Simulation summary

Within r2SCAN, Cs2AgInBr3Cl3 (Cmmm) is found to have a V/N of 32.2 Å^3/atom. Within PBEsol, Cu2InAlO4 (C2/m) (+1% strain applied along the [100] axis) is found to have a V/N of 11.8 Å^3/atom. ZnI2O6 (P2_1) ((001)-plane biaxial strain: -0.75%) was studied in PET-MAD-S 1.6 (machine-learned potential), where its V/N equals 14.4 Å^3/atom. Within PBE+U, TiGeO4 (Cmmm) ((100)-plane biaxial strain: +1%) is found to have a V/N of 10.6 Å^3/atom. WOS (P-6m2) was studied in rev-vdW-DF2, where its V/N equals 14.6 Å^3/atom. Within PBEsol, Na2TaNbO6 (Pm) is found to have a V/N of 12.3 Å^3/atom. Within r2SCAN+rVV10, NiAs-type molybdenum mononitride (P6_3/mmc) (at 2.5 GPa) is found to have a V/N of 9.8 Å^3/atom. In the lab, MoN (P63mc) at ambient pressure shows a volume of 10.01 Å³/atom (diffraction). ZrGeSi4N8 (Pm) (+2% uniaxial strain along [001]) was studied in GFN1-xTB (tight binding), where its V/N equals 12.1 Å^3/atom. Within LDA, indium monoselenide (InSe) (I4/mcm) is found to have a V/N of 25.7 Å^3/atom. Pd4GeSi3 (Pm) was studied in PBEsol, where its V/N equals 14.9 Å^3/atom. Within r2SCAN+rVV10, ZrWSe3Te (P3m1) is found to have a V/N of 24.1 Å^3/atom. Within PBE+D3(BJ), ZrPtS4 (P2/m) (-1.2% uniaxial strain along [010]) is found to have a V/N of 19.6 Å^3/atom. Ba2HfZrO6 (Fm-3m) ((001)-plane biaxial strain: -1%) was studied in PBEsol, where its V/N equals 14.3 Å^3/atom. Within PET-OMat-S (machine-learned potential), Fe2Co2Pd3Ni (P2/m) ((001)-plane biaxial strain: +1.6%) is found to have a V/N of 13.3 Å^3/atom. Within rev-vdW-DF2, W2Mo2SeTe7 (P3m1) ((0001)-plane biaxial strain: -2%) is found to have a V/N of 24.2 Å^3/atom. Within rev-vdW-DF2, β-BiI (C2/m) (-0.5% biaxial strain in the (100) plane) is found to have a V/N of 40.3 Å^3/atom. As measured, unstrained BiI (C2/m) has a volume of 39.78 Å³/atom (diffraction). Within LDA, CuPt-ordered InGaSb2 (at 1.5 GPa) is found to have a V/N of 29.9 Å^3/atom. Within CHGNet 0.3.0 (machine-learned potential), Th2Co17 (R-3m) (+3% uniaxial strain along [11-20]) is found to have a V/N of 13.0 Å^3/atom. Within rigid-ion Morse (force field), Zn4GeSiO8 (I-4) (+2% uniaxial strain along [110]) is found to have a V/N of 11.8 Å^3/atom. Ta2Nb2AsP3 (Cm) (-1.2% biaxial strain in the (010) plane) was studied in optB88-vdW, where its V/N equals 16.4 Å^3/atom. Within PBE+D3(BJ), NbWS2Se2 (P-6m2) ((0001)-plane biaxial strain: +2%) is found to have a V/N of 19.8 Å^3/atom. Mg2MoN2Br (P-6m2) was studied in revPBE, where its V/N equals 14.5 Å^3/atom. Within PET-OMat-S+D3(BJ) (machine-learned potential), Al4TeSe2S (R3m) is found to have a V/N of 25.0 Å^3/atom. rock salt cesium fluoride was studied in r2SCAN, where its V/N equals 27.2 Å^3/atom. As measured, it has a volume of 27.11 Å³/atom (diffraction).